DFT results

Calculations on LaBi2Te2I5 [Pm, monoclinic] with DFT (r2SCAN) yield a ΔH_f of -0.94 eV/atom.

With DFT-PBEsol, we obtain for Pd4ZnAl3 [R-3m] a magnetization M of 0.00 μ_B/atom.

With r2SCAN+rVV10, we obtain for CsNbO2F2 [P31m, trigonal] a mean atomic volume of 17.7 Å3/atom.

Calculations on Sc3Pd2Bi3 intermetallic [P3m1, trigonal] with r2SCAN+rVV10 yield a ΔH_f of -0.86 eV/atom.

Calculations on samarium titanium tantalum oxide (SmTiTaO6) [Pna21, orthorhombic] with DFT (r2SCAN) yield a ΔH_f of -3.48 eV/atom.

Calculations on SnGeS3 [C2/c, monoclinic] with a learned potential, harmonic, on a structure that the potential relaxed and DFT didn't yield a lowest zone-center optical phonon frequency (MLIP, imaginary shown as negative) of -35 cm-1, a maximum phonon frequency at Γ from a machine-learned interatomic potential (no NAC) of 427 cm-1, a lowest vibrational wavenumber among modes that double the unit cell (machine-learned force field, negative when imaginary) of 16 cm-1, a largest imaginary phonon frequency from a machine-learning potential (given as negative, 0 if none) of -35 cm-1 and a phonon ω_max (MLIP) of 447 cm-1. When SnGeS3 (P21/c) is measured, the highest zone-centre phonon is 432 cm⁻¹ (single crystal, 4.2 K, unpolarised Raman scattering).

With DFT (r2SCAN), we obtain for VReO6 [P1] (remark: without LO-TO splitting) a top zone-centre optical mode of 1032 cm-1.

With DFT (r2SCAN), we obtain for lithium manganese antimonide (LiMnSb) [R-3m, rhombohedral] a maximum on-site magnetic moment of 4.26 μ_B, a magnetization of 0.00 T and an energetic preference for ferromagnetism over the lowest-lying alternative ordering of -226 meV per magnetic atom.

With r2SCAN+D4, we obtain for LiYP2S6 [P-31c, trigonal] a ΔH_f of -1.06 eV/atom.

Calculations on copper molybdenum selenide (Cu2MoSe4) [I-42m, tetragonal] with r2SCAN+rVV10 yield a m_h* along the heaviest direction of 1.257 mₑ, a VB1–VB2 splitting at the VBM of 0.07 eV and a mean valence-band hole mass parallel to the layers of 0.85 mₑ.

With DFT (r2SCAN), we obtain for Ra2ScSbO6 [Fm-3m, cubic] a crystallographic density D_x of 8.23 g/cm^3, an energy above the convex hull of competing phases of -94 meV per atom and a cohesive energy per atom of 5.51 eV/atom.

Calculations on SrZn2Al2 [I4/mmm] with DFT (r2SCAN) yield an α²F-weighted log-average phonon energy from r2SCAN of 18.0 meV and a twice the first moment of the Eliashberg function α²F(ω) in r2SCAN of 158 meV².

Calculations on Cd2GeS4 [I-42m, tetragonal] with r2SCAN+rVV10 yield a mean atomic volume of 24.8 Å3/atom.

With DFT (r2SCAN), we obtain for gallium sulfide (Ga6S7) [P-3m1, trigonal] a static dielectric constant κ of 9.8.

With DFT (r2SCAN), we obtain for Ba2PdCd [Amm2] a ΔH_f of -0.44 eV/atom.

With PBEsol, harmonic, we obtain for CaPtN [P42/mmc] a PBEsol frequency of the lowest zone-center optical mode (imaginary given as negative) of 63 cm-1, an ω_max(Γ) (PBEsol, no NAC) of 900 cm-1, a minimum phonon wavenumber over wave vectors that double the unit cell (DFT-PBEsol, negative when imaginary) of 43 cm-1, a largest imaginary phonon frequency from PBEsol (shown as negative, 0 if none) of 0 cm-1, a PBEsol highest phonon frequency ω_max of 1003 cm-1 and an average phonon frequency (PBEsol) of 277 cm-1.

Calculations on NiAs-type rhodium monotelluride with DFT-PBEsol yield a crystallographic density D_x of 9.82 g/cm^3 and a DOS at the Fermi level of 0.58 per eV per atom.

With DFT-PBEsol, we obtain for BaSb2Te [P4/mmm, tetragonal] a mean atomic volume of 29.9 Å3/atom.

With r2SCAN+rVV10, we obtain for calcium aluminum telluride (CaAl2Te4) [C2/c, monoclinic] a magnetization M of 0.00 μ_B/atom.

With hybrid DFT (HSE06), we obtain for Ba2HgO3 [Immm] a calculated bandgap energy of 1.07 eV.

With anisotropic Eliashberg theory in PBEsol, we obtain for Ba2CuZn intermetallic [R3m, rhombohedral] a critical temperature within the anisotropic Migdal–Eliashberg formalism of 0.3 K.

Calculations on ScAl2BC2O2 [P-3m1, trigonal] with r2SCAN, of the electrons alone, at long wavelengths yield an optical index n of 2.152 and an optical anisotropy Δn of 0.093.

Calculations on strontium zinc phosphide (SrZn2P2) [P-3m1, trigonal] with hybrid DFT (HSE06) yield a calculated bandgap energy of 1.47 eV. Experiment gives it a band gap of 1.7 eV (powder, diffuse reflectance).

Calculations on sodium aluminum molybdate (NaAlMo2O8) [C2/c, monoclinic] with DFT (r2SCAN) yield a ΔH_f of -2.40 eV/atom.

Calculations on thorium tantalum oxide (ThTa2O7) [C2/m, monoclinic] with hybrid DFT (HSE06) yield a calculated bandgap energy of 4.27 eV.

With DFT-PBEsol, we obtain for magnesium platinum germanide (MgPtGe) [F-43m, cubic] a crystallographic density D_x of 8.85 g/cm^3 and a DOS at the Fermi level of 0.45 per eV per atom.

Calculations on LiMgPtSn intermetallic [F-43m, cubic] with DFT (r2SCAN) yield a crystallographic density D_x of 8.59 g/cm^3, an energy above the convex hull of competing phases of -38 meV per atom, a cohesive energy per atom of 3.77 eV/atom and a DOS at the Fermi level of 0.26 per eV per atom.

With r2SCAN+rVV10, we obtain for CrPS [Pmn21, orthorhombic] a magnetization M of 1.00 μ_B/atom.

With an optimally tuned hybrid (PBE-based, with a spin-orbit correction), we obtain for sodium copper sulfide (NaCuS) [P63/mmc, hexagonal] a calculated smallest vertical gap minus fundamental gap at the optimally tuned hybrid level of 0.00 eV.

With DFT (r2SCAN), we obtain for LaAl intermetallic [Pm-3m, cubic] a calculated bandgap energy of 0.00 eV. Experiment gives LaAl (Cmcm) a band gap of 0 eV (a metal, no gap).

Calculations on RhSeI [P63mc, hexagonal] with DFT-PBE yield a magnetization M of 0.00 μ_B/atom.

Calculations on molybdenum aluminum boride (Mo2Al3B10) [P6/mmm, hexagonal] with a learned potential, on a structure that the potential relaxed and DFT didn't yield a MLIP-relaxed volume (no DFT relaxation) of 8.49 Å3/atom, a MLFF formation energy E_form of the MLFF-optimised structure without DFT re-optimisation of -0.142 eV/atom and a ML-potential decomposition energy (negative if stable, structure relaxed by the potential and not by DFT) of 67 meV per atom.